First-principles data

PET-MAD-S 1.6 (machine-learned potential) predicts that ilmenite-type magnesium metastannate (R-3, #148) has an average volume per atom of 11 Å3/atom.
PET-MAD-S 1.6 (machine-learned potential) gives zirconium nitride (P6_3/mmc, #194) (remark: without LO-TO splitting) a top zone-centre optical mode of 628 cm^-1.
PBEsol predicts that Al5P2As3 (I-4m2) (+2% uniaxial strain along [100]) (remark: without LO-TO splitting) has a top zone-centre optical mode of 437 cm^-1.
HSE06@PBE predicts that Al2PAs (R3m) (+3% biaxial strain in the (0001) plane, other dimensions held) has a calculated electronic band gap of 2.1 eV.
PBE predicts that the Fe-Co-Pt-Ag compound Fe3CoPt4Ag4 (Pmm2, #25) has a formation energy of 0.1 eV/atom.
r2SCAN predicts that Si2GeN4 (P1, #1) has a lowest zone-center optical phonon frequency (negative if imaginary) of 152.5 cm^-1, an orientationally averaged electronic relative permittivity ε_r,∞ of 4.258 and a directionally averaged long-wavelength refractive index of 2.063.
PBEsol predicts that SrNiO2 (strontium nickel oxide) (Pnma, #62) (lattice fixed to that of SrZnO2) has a magnetic moment of 0.5 μ_B/atom.
r²SCAN+rVV10 predicts that costibite (cobalt antimony sulfide) (under 5 GPa pressure) (remark: doubtful) has a density of electronic states g(E) within roughly 0.2 eV on either side of the Fermi level of 0.084 states/eV per atom.
PBE+D3(BJ) predicts that AgInBi (Imm2) (-1% uniaxial strain along [010]) (remark: doubtful) has a strain energy of 0.297 meV atom⁻¹.
PBE gives Sc2AsPO8 (I-4m2, #119) an average volume per atom of 11 Å3/atom.
PBEsol gives cubic perovskite SrNbO3 (Pm-3m) a formation energy of -2.9 eV/atom.
PBE predicts that rocksalt strontium telluride ((001)-plane biaxial strain: +1.6%) (remark: doubtful) has an electron band mass of 0.33 m_e.
PET-MAD-S 1.6 (machine-learned potential) predicts that L10 TiGa has an average volume per atom of 15 Å3/atom.
PBE predicts that ScCoO3 (scandium cobalt oxide) (P4mm, #99) (under 3 GPa pressure) (remark: doubtful) has a spin polarisation near the Fermi level of -58.19 %.
r2SCAN gives LiAg2H6 (lithium silver hydride) (P321, #150) a density of electronic states g(E) within roughly 0.2 eV on either side of the Fermi level of 0.112 states/eV per atom.
HSE06@PBE gives a two-dimensional (2D) nanosheet of SnBiInTe4 (tin bismuth indium telluride) (remark: doubtful) an E_vac − E_CBM of 4.5 eV.
PBE gives Mg4STe3 (P-4m2, #115) ((001)-plane biaxial strain: -0.75%) an average volume per atom of 31 Å3/atom.
r2SCAN predicts that Li2TaSbO6 (R-3, #148) has an average volume per atom of 10 Å3/atom.
PBEsol gives beta-Zr2N2S an electron band mass of 0.42 m_e.
RPBE predicts that barium orthoplumbate (Pbam, #55) has a m_h* (harmonic average over directions) of 2.001 m_e.
r2SCAN gives wurtzite SiGe (P63mc) an average volume per atom of 21 Å3/atom.
Stillinger-Weber (force field) predicts that Zn5Se4Te (I-4m2, #119) has an average volume per atom of 24 Å3/atom.
r2SCAN gives TiTa2Al9 (Fmmm) (+1.5% biaxial strain in the (001) plane) an average volume per atom of 16 Å3/atom.
PBEsol predicts that the Pd-Ni-Au-In compound Pd2Ni2AuIn5 (Pm, #6) ((001)-plane biaxial strain: +1%) has an average volume per atom of 18 Å3/atom.
PBEsol predicts that ScInN2 (scandium indium nitride) (P4/mmm, #123) has a formation energy of -0.9 eV/atom.
SevenNet-l3i5 (machine-learned potential) predicts that Tl2Ge2Cl3Br3 (P-4m2, #115) has an average volume per atom of 31 Å3/atom.
CHGNet 0.3.0+D3(BJ) (machine-learned potential) gives Cd2SeS (P-4m2, #115) an average volume per atom of 27 Å3/atom.
PBE predicts that InGa5N6 (indium gallium nitride) (Cm, #8) ((001)-plane biaxial strain: +2%) has a m_h* (harmonic average over directions) of 0.294 m_e, a strain energy of 8.775 meV atom⁻¹ and a direction-averaged in-plane stress σ_ip (positive for tension) of 5.606 GPa.
r2SCAN gives W3MoO12 (tungsten molybdenum oxide) (I4mm, #107) (ε_[001] = +1.6%, uniaxial) a mean transverse normal strain of -0.245 %.
MS2 predicts that boron nitride (Fm-3m, #225) has a calculated electronic band gap of 1.4 eV. When BN (hexagonal, P63/mmc) is measured, the band gap is 6.4 eV (approximate).
PBE predicts that La4Ti3O12 (lanthanum titanium oxide) (R-3, #148) has a calculated electronic band gap of 3.0 eV. Measurements on La4Ti3O12 (R-3) find a band gap of 3.95 eV (powder, diffuse reflectance onset).
rev-vdW-DF2 gives super-tetragonal bismuth ferrite (biaxially strained by +4.5% in the (001) plane, cell otherwise fixed) a magnetic moment of 0.0 μ_B/atom. In experiments on BiFeO3 (perovskite), the saturation moment per atom is 0.01 μB (in a saturating field, 5 K, weak ferromagnetism of canted antiferromagnet, epitaxial film, SQUID magnetometry).